Computed values

Q: What does r2SCAN give for Ba2YVO6 in Fm-3m?
A: The heat of formation is -3.2 eV atom⁻¹.

Q: What does r2SCAN give for orthorhombic In3I2Br in Cmcm?
A: The heat of formation is -0.6 eV atom⁻¹.

In experiments on Na2ZrO3 (C2/c), the formation enthalpy is -1686 kJ/mol (powder, 298.15 K, hydrofluoric-acid solution calorimetry).
Task: estimate the r2SCAN+rVV10 result for monoclinic sodium zirconate in C2/m.
Answer: heat of formation -2.8 eV atom⁻¹

Task: estimate the r2SCAN result for orthorhombic HfCu2Si2 in Immm.
Answer: heat of formation -0.3 eV atom⁻¹

Q: What does r2SCAN+D3 give for rhombohedral BaLaBrF4 in R3m?
A: The heat of formation is -4.0 eV atom⁻¹.

Task: estimate the r2SCAN result for trigonal PdAgSn2 in P-3m1.
Answer: heat of formation -0.2 eV atom⁻¹

Task: estimate the r2SCAN result for hexagonal Pt2Ga2Sn in P63/mmc.
Answer: heat of formation -0.6 eV atom⁻¹

Task: estimate the r2SCAN result for monoclinic Rb4P2S6 in C2/m.
Answer: heat of formation -1.1 eV atom⁻¹

In experiments on LiF (Fm-3m), the formation enthalpy is -616 kJ/mol (298 K).
Q: What does r2SCAN give for lithium fluoride?
A: The heat of formation is -3.2 eV atom⁻¹.

Q: What does PBEsol give for LaRhGe in Pnma?
A: The heat of formation is -0.9 eV atom⁻¹.

Experimentally, CaMgSiO4 (Pnma) has a formation enthalpy of -528.7 kcal/mol (monticellite, single crystal, 298 K).
Task: estimate the r2SCAN result for monticellite (calcium magnesium orthosilicate) in Pnma.
Answer: heat of formation -3.2 eV atom⁻¹

Q: What does r2SCAN+rVV10 give for tetragonal ThTiSb in I4/mmm (spin polarization neglected)?
A: The heat of formation is -0.7 eV atom⁻¹.

Q: What does r2SCAN+rVV10 give for orthorhombic strontium thioaluminate in Cccm?
A: The heat of formation is -1.7 eV atom⁻¹.

Task: estimate the r2SCAN result for monoclinic BiMgVO5 in P21/c.
Answer: heat of formation -2.4 eV atom⁻¹

Q: What does r2SCAN+rVV10 give for rhombohedral Ra2CuO2I in R-3m?
A: The heat of formation is -2.0 eV atom⁻¹.

Task: estimate the r2SCAN+rVV10 result for rhombohedral NaYPo2 in R-3m.
Answer: heat of formation -1.3 eV atom⁻¹

Q: What does r2SCAN give for Heusler Ru2ZrSn?
A: The heat of formation is -0.7 eV atom⁻¹.

Task: estimate the PBE result for CsCaPd4As4 in P4/mmm.
Answer: heat of formation -0.6 eV atom⁻¹

Task: estimate the optB86b-vdW result for 6R-tantalum diselenide.
Answer: heat of formation -0.8 eV atom⁻¹

Measurements on LiOH (P4/nmm) find a formation enthalpy of -484.9 kJ/mol (tetragonal, 298 K).
Q: What does r2SCAN give for LiOH in P4/nmm?
A: The heat of formation is -1.6 eV atom⁻¹.

Task: estimate the r2SCAN+rVV10 result for NaYCdF6 in P3.
Answer: heat of formation -3.6 eV atom⁻¹

Task: estimate the r2SCAN+rVV10 result for rhombohedral BaOsO5 in R32 (spin polarization neglected).
Answer: heat of formation -1.8 eV atom⁻¹

As measured, AlAsO4 (P3121) has a formation enthalpy of -1431.1 kJ/mol (298.15 K).
Q: What does PBEsol give for AlAsO4 in Cmcm?
A: The heat of formation is -2.0 eV atom⁻¹.

Task: estimate the vdW-DF3-opt2 result for rhombohedral NaAs4O6Cl in R3m.
Answer: heat of formation -1.4 eV atom⁻¹